Formula & Space group & Functional & V/N [A^3/atom] & measured \\
\hline
Sr2GeTe4 & Ama2 & r2SCAN+rVV10 & 35.3 & - \\
Tb$_2$Hf$_2$O$_5$S$_2$ & No. 139 & r²SCAN & 16.5 & - \\
ordered RuI$_{1.5}$Br$_{1.5}$ & No. 6 & r2SCAN+rVV10 & 29.8 & - \\
K$_2$SnHCl$_5$ & No. 36 & r2SCAN+rVV10 & 25.8 & - \\
PtAg$_2$Zn$_6$ & No. 15 & r²SCAN & 14.9 & - \\
Hg$_2$AuInS$_4$ & No. 121 & r2SCAN+rVV10 & 24.7 & - \\
Rb$_2$Cd$_2$Po$_2$S & No. 12 & r2SCAN+rVV10 & 35.8 & - \\
C$_{12}$H$_{21}$ClN$_2$O & No. 2 & r2SCAN+rVV10 & 8.4 & - \\
Mg$_5$ZnGa$_6$ & No. 71 & r²SCAN & 18.0 & - \\
Cs$_2$AgNp$_3$S$_8$ & No. 1 & r2SCAN+rVV10 & 31.9 & - \\
C$_8$H$_{10}$N$_8$O$_4$Zn$_2$ & No. 15 & r2SCAN+rVV10 & 12.3 & volume = 12.49 Å³/atom (293 K, diffraction) \\
LaAg$_2$Au$_4$ & No. 139 & r²SCAN & 20.2 & - \\
Cm$_3$NbO$_7$ & No. 63 & r²SCAN & 14.3 & - \\
Nb3VC2As2 & P3m1 & r²SCAN & 13.7 & - \\
Sc$_2$Co$_{17}$ & No. 166 & r²SCAN & 12.1 & - \\
Na$_2$CeThSe$_4$ & No. 10 & r2SCAN+rVV10 & 26.8 & - \\
Ni$_2$Pd$_4$Pt$_3$ & No. 12 & r²SCAN & 14.3 & - \\
K$_3$ScU$_2$S$_6$ & No. 12 & r2SCAN+rVV10 & 25.5 & - \\
Au2InTe & P4/mmm & r²SCAN & 23.6 & - \\
Ba$_2$PdNbO$_6$ & No. 225 & r²SCAN & 13.7 & - \\
SrAg$_5$Al$_7$ & No. 44 & r²SCAN & 18.1 & - \\
Sr$_3$SbN & No. 194 & r2SCAN+rVV10 & 28.2 & - \\
AuSn$_4$As$_3$ & No. 160 & r2SCAN+rVV10 & 30.2 & - \\
NbCrMn & No. 74 & r²SCAN & 13.9 & - \\
CoIr$_5$ & No. 38 & r²SCAN & 13.8 & - \\
Sn$_2$TeSe$_2$ & No. 71 & r2SCAN+rVV10 & 28.9 & - \\
MgCuAs & Pnma & r²SCAN & 16.3 & volume = 16.40 Å³/atom (diffraction) \\
Cd$_2$NpI$_8$ & No. 12 & r2SCAN+rVV10 & 41.9 & - \\
ordered MgIn$_{0.25}$Ga$_{0.75}$ & No. 123 & r²SCAN & 19.8 & - \\
SrAg$_3$Bi$_2$ & No. 12 & r2SCAN+rVV10 & 25.1 & - \\
Zr$_3$Ni$_6$Ge$_5$ & No. 59 & r²SCAN & 14.4 & - \\
La$_5$AgBi$_3$ & No. 193 & r2SCAN+rVV10 & 31.5 & - \\